- CrTaO4 [I41md], +3% (001) biaxial strain: PBEsol out-of-plane strain normal to (001) -2.038 %
- MoTa2 [P-3m1]: PBEsol c33 285.1 GPa, c44 83.63 GPa, VRH Poisson's ratio 0.368, longitudinal wave velocity of the polycrystalline aggregate 4.594 km/s, S-wave velocity of the polycrystalline material 2.099 km/s, Debye temperature from elastic constants 274.9 K
- YInN2 [P3m1]: MACE-MPA-0 (machine-learned potential) atomic volume 14.0 Å^3/atom
- Heusler Ru2FeSi: PBEsol atomic volume 12.5 Å^3/atom
- Mg4VN4 [P-43m], ferromagnetically ordered: PBE net spin moment 0.11 μ_B/atom
- Mo3SnS4Se4 [Pmm2]: PBE+D3(BJ) DOS within ~0.4 eV of EF 0.237 states/eV per atom
- In3AlAs4 [P3m1]: PET-OMAD-S (machine-learned potential) shear modulus (VRH average) 26.15 GPa, modulus of elasticity (Hill average) 67.81 GPa, c11 92.20 GPa, c12 42.29 GPa, c13 29.91 GPa, c33 111.5 GPa
- ZrSiO4 [F-43m]: rigid-ion Morse (force field) atomic volume 24.4 Å^3/atom; vs expt.: ZrSiO4 (I41/amd): volume 10.91 Å³/atom (diffraction)